- Pt2B (space group Pnnm): PET-OMat-S (machine-learned potential) atomic volume 13.3 Å³/atom
- Ag<sub>2</sub>CrBr<sub>6</sub> (space group R-3): r2SCAN+rVV10 atomic volume 26.3 Å³/atom
- Ca3MgSO3 (space group Amm2): MACE-MPA-0 (machine-learned potential) atomic volume 15.2 Å³/atom
- NaH<sub>3</sub>O<sub>2</sub> (space group Pbca): r2SCAN+D3(BJ) atomic volume 8.5 Å³/atom
- RuCo<sub>2</sub>Cu<sub>2</sub>Al<sub>5</sub> (space group Amm2): DFT (r2SCAN) atomic volume 12.5 Å³/atom
- Nb<sub>2</sub>TiC<sub>3</sub> (space group C2/m): SevenNet-l3i5 (machine-learned potential) atomic volume 11.0 Å³/atom
- Ca<sub>3</sub>Hg<sub>2</sub>P<sub>4</sub> (space group C2/m): hybrid DFT (HSE06) atomic volume 22.3 Å³/atom
- Rb<sub>2</sub>KRhF<sub>6</sub> (space group Fm-3m): hybrid DFT (HSE06) atomic volume 18.0 Å³/atom [measured: volume 17.48 Å³/atom (diffraction)]
- Pt<sub>7</sub>SnSb<sub>2</sub> (space group I4/mmm): PET-OMat-S (machine-learned potential) atomic volume 18.6 Å³/atom
- Y4SnC2Bi (space group P-6m2): DFT (r2SCAN) atomic volume 22.7 Å³/atom
- Sr<sub>2</sub>InSn (space group P2<sub>1</sub>/m): DFT (PBEsol) atomic volume 34.3 Å³/atom
- Ba<sub>2</sub>Ca<sub>2</sub>Ag<sub>4</sub>Te<sub>3</sub>SF<sub>4</sub> (space group I4mm): SevenNet-l3i5 (machine-learned potential) atomic volume 22.8 Å³/atom